DFT results

Task: estimate the PET-OMAD-S (machine-learned potential) result for Al2Cu (I4/mmm).
Answer: bulk modulus 96 GPa
Measurements on Al2Cu (I4/mcm) find a bulk modulus of 117 GPa (powder, equation of state fit).

Q: What does HSE06 give for Ta5WCo4 (P4/mmm)?
A: The bulk modulus is 243 GPa.

Task: estimate the rVV10 result for C20H10I8O4 (P-1).
Answer: bulk modulus 15 GPa

Q: What does r²SCAN give for CaAu4Bi4 (I4/m)?
A: The bulk modulus is 47 GPa.

Task: estimate the MACE-MPA-0 (machine-learned potential) result for VZrHf2O8 (Pmm2, #25).
Answer: bulk modulus 113 GPa

Task: estimate the PET-MAD-S 1.6 (machine-learned potential) result for MoHf3C4 (I4/mmm, #139).
Answer: bulk modulus 247 GPa

Task: estimate the MACE-MPA-0 (machine-learned potential) result for NiCoZr (Cmcm, #63).
Answer: bulk modulus 159 GPa

Q: What does PET-OMAD-S (machine-learned potential) give for V3Sb (Cmcm, #63)?
A: The bulk modulus is 150 GPa.

Q: What does SevenNet-l3i5 (machine-learned potential) give for TaHfYO6 (P-31c, #163)?
A: The bulk modulus is 147 GPa.

Task: estimate the PET-OMat-S (machine-learned potential) result for MoTa2Ti (Fm-3m, #225).
Answer: bulk modulus 176 GPa

Q: What does r²SCAN give for Sn6SSeTe4 (Cm, #8) (remark: doubtful: it relaxed to a cell whose proportions differ from the given one's by over 8%)?
A: The bulk modulus is 7 GPa.

Q: What does PET-MAD-S 1.6 (machine-learned potential) give for Cd4SSeTe2 (I-42m)?
A: The bulk modulus is 44 GPa.

Q: What does MACE-MPA-0 (machine-learned potential) give for LaBaNO (R3m, #160)?
A: The bulk modulus is 85 GPa.

Task: estimate the r²SCAN result for TiSi2 (P6422).
Answer: bulk modulus 151 GPa
In the lab, TiSi2 (Fddd) shows a bulk modulus of 148.9 GPa (single crystal, Hill average of Nakamura's measured elastic constants).

Task: estimate the GFN1-xTB (tight binding) result for WNbSe4 (Pm, #6).
Answer: bulk modulus 63 GPa

Task: estimate the r²SCAN result for Ru4K2As3P (Amm2, #38).
Answer: bulk modulus 41 GPa

Q: What does PET-OMat-S (machine-learned potential) give for Ni2PtPdW2 (P4mm, #99)?
A: The bulk modulus is 232 GPa.

Task: estimate the EAM (force field) result for Fe2AuNi4 (Imm2).
Answer: bulk modulus 139 GPa

Q: What does SevenNet-0 (machine-learned potential) give for Al3Ga3N5P (Pmm2, #25)?
A: The bulk modulus is 154 GPa.

Q: What does MACE-MPA-0 (machine-learned potential) give for Pt6CoMn (P4mm, #99)?
A: The bulk modulus is 238 GPa.

Q: What does MACE-MPA-0 (machine-learned potential) give for Ti4Si2SnPb (P2/m, #10)?
A: The bulk modulus is 75 GPa.

Task: estimate the EAM (force field) result for AlPd2 (P63/mmc, #194).
Answer: bulk modulus 113 GPa

Q: What does MACE-MPA-0 (machine-learned potential) give for In5Lu3 (Cmmm, #65) (on the lattice of Sc3In5)?
A: The bulk modulus is 77 GPa.

Q: What does HSE06 give for Ga2Ag3Ni3 (Pmmm, #47) (on the lattice of Ni3Cu3Ga2)?
A: The bulk modulus is 307 GPa.

Task: estimate the PET-OMat-S (machine-learned potential) result for Au4In3Sn3 (P3m1).
Answer: bulk modulus 61 GPa

Q: What does MACE-MPA-0 (machine-learned potential) give for SnHgCu2S2Te2 (Fmm2, #42)?
A: The bulk modulus is 46 GPa.

Q: What does r²SCAN give for NbPt2Co (P4/mmm)?
A: The bulk modulus is 269 GPa.

Task: estimate the r²SCAN result for Ti2MnRh2AuGa2 (P-4m2).
Answer: bulk modulus 197 GPa

Task: estimate the PBEsol result for ZrBaN2 (I-42d, #122).
Answer: bulk modulus 86 GPa

Task: estimate the PET-OMat-S (machine-learned potential) result for ZnTi2Zr2 (Cmmm, #65) (on the lattice of Zr2Ti2Ag).
Answer: bulk modulus 78 GPa

Q: What does r²SCAN give for Cd6W (Fm-3m, #225)?
A: The bulk modulus is 88 GPa.

Task: estimate the HSE06 result for In2Pt (I4/mcm, #140).
Answer: bulk modulus 104 GPa